Calculated properties

luzonite-type InGa3P4 (space group P-43m) / GFN1-xTB (tight binding) / modulus of rigidity (Hill average) 35.16 GPa / Hill-averaged Young's modulus 90.77 GPa / excess enthalpy over a mechanical mixture of F-43m InP and F-43m GaP -97.55 meV/atom / ν (Hill average) 0.291 / Vickers hardness predicted by an empirical model 5.309 GPa / polycrystalline longitudinal sound velocity 5.447 km s⁻¹
Ba2 O9 Sn1 Sr1 Zr2 (space group Cmmm, orthorhombic) / DFT-PBE / modulus of rigidity (Hill average) 87.25 GPa / Hill-averaged Young's modulus 218.5 GPa / maximum phonon frequency at Γ (simulation cell) 740.0 cm-1 / ν (Hill average) 0.252 / polycrystalline longitudinal sound velocity 6.579 km s⁻¹ / polycrystalline shear wave velocity 3.788 km s⁻¹
NaI (sodium iodide) (space group F-43m, cubic) / PET-OMat-S (machine-learned potential) / modulus of rigidity (Hill average) 1.80 GPa / Hill-averaged Young's modulus 5.10 GPa / second-order elastic constant C11 11.98 GPa / second-order elastic constant C12 10.22 GPa / second-order elastic constant C44 2.88 GPa [experimental value: NaI (Fm-3m): shear modulus = 8.4 GPa, Young's modulus = 22 GPa]
alpha-GeTe (space group R3m) / PET-OMAD-S (machine-learned potential) / modulus of rigidity (Hill average) 27.15 GPa / Hill-averaged Young's modulus 66.45 GPa / second-order elastic constant C11 87.61 GPa / second-order elastic constant C12 20.01 GPa / second-order elastic constant C13 28.04 GPa / second-order elastic constant C33 46.01 GPa [experimental value: shear modulus = 23.4 GPa (ultrasonic pulse-echo time of flight), Young's modulus = 50.9 GPa (resonant ultrasound spectroscopy at room temperature)]
Al5 As1 P1 Sb3 (space group Cm, monoclinic) / PET-OMat-S (machine-learned potential) / modulus of rigidity (Hill average) 33.09 GPa / Hill-averaged Young's modulus 83.21 GPa / maximum phonon frequency at Γ (simulation cell) 401.4 cm-1 / excess enthalpy over a mechanical mixture of Imm2 Al5PAs4 and Imm2 Al5PSb4 9.829 meV/atom / ν (Hill average) 0.257 / Vickers hardness predicted by an empirical model 4.997 GPa
In4Al2As3Sb3 (space group Cm) / PET-MAD-S 1.6 (machine-learned potential) / modulus of rigidity (Hill average) 24.85 GPa / Hill-averaged Young's modulus 64.16 GPa
InGaSe2 (space group R3m) / PET-MAD-S 1.6+D3(BJ) (machine-learned potential) / modulus of rigidity (Hill average) 17.88 GPa / Hill-averaged Young's modulus 44.96 GPa / second-order elastic constant C11 81.71 GPa / second-order elastic constant C12 23.51 GPa / second-order elastic constant C13 12.58 GPa / second-order elastic constant C33 38.76 GPa
cubic AlAs / DFT-PBE / modulus of rigidity (Hill average) 39.86 GPa / Hill-averaged Young's modulus 99.90 GPa / second-order elastic constant C11 104.0 GPa / second-order elastic constant C12 49.11 GPa / second-order elastic constant C44 51.21 GPa / ν (Hill average) 0.253 [experimental value: shear modulus = 44 GPa, Young's modulus = 116 GPa, C11 = 120 GPa, C12 = 57 GPa (zincblende, 298 K), C44 = 57.2 GPa (zinc blende, 300 K), Poisson's ratio = 0.26 (zincblende)]
Ti-Ta-Co-Al compound TiTaCoAl3 (space group Amm2, orthorhombic) / MACE-MPA-0 (machine-learned potential) / modulus of rigidity (Hill average) 60.68 GPa / Hill-averaged Young's modulus 160.6 GPa / ν (Hill average) 0.323 / polycrystalline longitudinal sound velocity 5.830 km s⁻¹ / polycrystalline shear wave velocity 2.979 km s⁻¹ / ΘD (elastic) 403.6 K
Ge1 Se1 Sn1 Te1 (space group R3m, rhombohedral) / DFT-PBEsol / modulus of rigidity (Hill average) 30.26 GPa / Hill-averaged Young's modulus 74.16 GPa / second-order elastic constant C11 97.00 GPa / second-order elastic constant C12 22.45 GPa / second-order elastic constant C13 29.92 GPa
Hf3ZrO8 (space group P1) / MACE-MPA-0+D3(BJ) (machine-learned potential) / modulus of rigidity (Hill average) 106.3 GPa / Hill-averaged Young's modulus 273.8 GPa / maximum phonon frequency at Γ (simulation cell) 706.2 cm-1 / excess enthalpy over a mechanical mixture of Pca21 HfO2 and Pca21 ZrO2 1.898 meV/atom / ν (Hill average) 0.288 / polycrystalline longitudinal sound velocity 6.189 km s⁻¹
C1 N3 Ti4 (space group Pmmm, orthorhombic) / GFN1-xTB (tight binding) / modulus of rigidity (Hill average) 114.4 GPa / Hill-averaged Young's modulus 296.9 GPa
Pt-Ag compound Pt3Ag2 (space group C2/m, monoclinic) / PET-MAD-S 1.6 (machine-learned potential) / modulus of rigidity (Hill average) 40.34 GPa / Hill-averaged Young's modulus 111.1 GPa / ν (Hill average) 0.377 / polycrystalline longitudinal sound velocity 3.520 km s⁻¹ / polycrystalline shear wave velocity 1.563 km s⁻¹ / ΘD (elastic) 207.9 K
Hf4Nb2CN5 (space group P3m1) / SevenNet-l3i5 (machine-learned potential) / modulus of rigidity (Hill average) 113.7 GPa / Hill-averaged Young's modulus 299.7 GPa / second-order elastic constant C11 427.9 GPa / second-order elastic constant C12 197.7 GPa / second-order elastic constant C13 210.9 GPa / second-order elastic constant C33 371.7 GPa
HfZrCSi (space group Pmc21) / MACE-MPA-0 (machine-learned potential) / modulus of rigidity (Hill average) 81.85 GPa / Hill-averaged Young's modulus 209.0 GPa / maximum phonon frequency at Γ (simulation cell) 373.1 cm-1 / ν (Hill average) 0.277 / polycrystalline longitudinal sound velocity 5.460 km s⁻¹ / polycrystalline shear wave velocity 3.032 km s⁻¹
N1 O1 Sc1 V1 (space group R3m, rhombohedral) / PET-OMAD-S (machine-learned potential) / modulus of rigidity (Hill average) 125.9 GPa / Hill-averaged Young's modulus 315.0 GPa / second-order elastic constant C11 374.4 GPa / second-order elastic constant C12 129.3 GPa / second-order elastic constant C13 134.6 GPa / second-order elastic constant C33 351.2 GPa